DFT results

compound & space group & case & theory & result & experiment \\
\hline
NbSeCl3 & P2/c & - & r²SCAN+D4 & total magnetic moment per atom 0.00 μB per atom & - \\
monoclinic lithium metavanadate & C2/c & - & r2SCAN & r2SCAN electronic dielectric constant 3.66 & - \\
LaNiSb & P6$_3$/mmc & - & r²SCAN+rVV10 & total magnetic moment per atom 0.00 μB per atom & - \\
orthorhombic sodium perchlorate & Cmcm & - & PBE0 & theoretical band gap 8.63 eV & - \\
Rb$_2$SiS$_3$ & C2/m & - & PBE & theoretical band gap 2.81 eV & - \\
Fe$_5$Al$_3$ & I4/mmm & - & r2SCAN & formation enthalpy -0.15 eV/atom & - \\
ScCrN$_2$ & C2/c & - & r²SCAN+rVV10 & max. atomic moment 2.32 Bohr magnetons; spontaneous magnetization 0.00 T; energy gain of the FM state over the most stable alternative spin configuration -137 meV per magnetic atom & - \\
Hf$_3$TeSe$_2$S$_3$ & Cm & start: r²SCAN & GW (G0W0@r²SCAN) & theoretical band gap 1.61 eV & - \\
LaAl2Ge2 & P-3m1 & - & r²SCAN+rVV10 & atomic volume 22.3 Å3/atom & volume = 22.43 Å³/atom (diffraction) \\
BaFeON & P31 & - & r²SCAN+rVV10 & total magnetic moment per atom 0.00 μB per atom & - \\
KTlTe2 & I4/mcm & - & r2SCAN & total magnetic moment per atom 0.00 μB per atom & - \\
Ba$_2$LaBiO$_6$ & Fm-3m & - & PBEsol & formation enthalpy -2.41 eV/atom & - \\
BaRuP & P4/nmm & - & r²SCAN+rVV10 & formation enthalpy -0.97 eV/atom & - \\
Sr$_2$CoMnO$_5$ & Ima2 & - & r²SCAN+U & max. atomic moment 3.23 Bohr magnetons; spontaneous magnetization 0.00 T; energy gain of the FM state over the most stable alternative spin configuration -95 meV per magnetic atom & - \\
Ta5W3PdSe & P4/nmm & - & PBE & formation enthalpy -0.24 eV/atom & - \\
LaNi2GaGe & I4mm & - & r2SCAN & atomic volume 17.5 Å3/atom & - \\